DFT results

rhombohedral SrFe2ZrO6 (space group #155)
functional: rigid-ion Morse (force field)
V/N: 11 A^3/atom

rhombohedral InGaO3 (space group #160)
functional: MACE-MPA-0 (machine-learned potential)
V/N: 12 A^3/atom
measured: InGaO3 (P63/mmc): volume 11.42 Å³/atom (diffraction)

hexagonal Gd3CuSiS7 (space group #173)
functional: PBE+U
V/N: 21 A^3/atom

rhombohedral Hf2CN (space group #166), (0001) biaxial strain, ε = -0.5%
functional: PBEsol
V/N: 12 A^3/atom

monoclinic BaO6BrCl (space group #9), (010) biaxial strain, ε = +2.4%
functional: MACE-MPA-0+D3(BJ) (machine-learned potential)
V/N: 18 A^3/atom

Li5V2O6 (space group Cc)
functional: PBE+U
V/N: 9 A^3/atom

orthorhombic Cd4SSe2Te (space group #25)
functional: PBEsol
V/N: 29 A^3/atom

tetragonal FeCo6Pt (space group #123)
functional: PBEsol
V/N: 11 A^3/atom

HgZnS2 (space group P3m1)
functional: MACE-MPA-0+D3(BJ) (machine-learned potential)
V/N: 23 A^3/atom

cubic CoFe (space group #221), +2% [111] uniaxial strain
functional: LDA
V/N: 11 A^3/atom
measured: unstrained CoFe (Pm-3m): volume 11.66 Å³/atom (diffraction)

Na2Mn3P2Cl2 (space group C2/c)
functional: PET-OMat-S (machine-learned potential)
V/N: 20 A^3/atom

orthorhombic CsCNS (space group #62), (001) biaxial strain, ε = -0.5%
functional: PBEsol
V/N: 25 A^3/atom
measured: unstrained CsCNS (Pnma): volume 26.31 Å³/atom (diffraction)

trigonal Ni2Ga3 (space group #164)
functional: PBE
V/N: 14 A^3/atom
measured: volume 13.89 Å³/atom (diffraction)

cubic Li3Bi (space group Fm-3m)
functional: LDA
V/N: 18 A^3/atom

CrAlB3 (space group Cm), -2% biaxial strain in the (001) plane
functional: PBE
V/N: 9 A^3/atom

rhombohedral Sn2Ge2SSe3 (space group #166), (0001) biaxial strain, ε = +0.8%
functional: PBEsol
V/N: 23 A^3/atom

rock-salt vanadium nitride (space group #225)
functional: SevenNet-l3i5 (machine-learned potential)
V/N: 9 A^3/atom
measured: volume 8.79 Å³/atom (diffraction)

orthorhombic In2AlAsSb2 (space group #22), (001) biaxial strain, ε = -3%
functional: PET-OMat-S (machine-learned potential)
V/N: 24 A^3/atom

trigonal ZnCdHgSe3 (space group #156)
functional: PBEsol
V/N: 26 A^3/atom

rhombohedral AgAsS2 (space group #148), (0001) biaxial strain, ε = +1%
functional: PBEsol
V/N: 21 A^3/atom
measured: unstrained AgAsS2 (R-3): volume 21.44 Å³/atom (diffraction)

tetragonal TiMoCoAl5 (space group #123)
functional: LDA
V/N: 14 A^3/atom

tetragonal Pb4SSe3 (space group #139)
functional: PET-OMAD-S (machine-learned potential)
V/N: 28 A^3/atom

tetragonal ZrTi3Se8 (space group #115), (100) biaxial strain, ε = +1%
functional: PBEsol
V/N: 23 A^3/atom

monoclinic FeNiP2Br2 (space group #6), (001) biaxial strain, ε = -3.6%
functional: r2SCAN
remark: doubtful: it relaxed to a cell whose proportions differ from the given one's by over 8%
V/N: 17 A^3/atom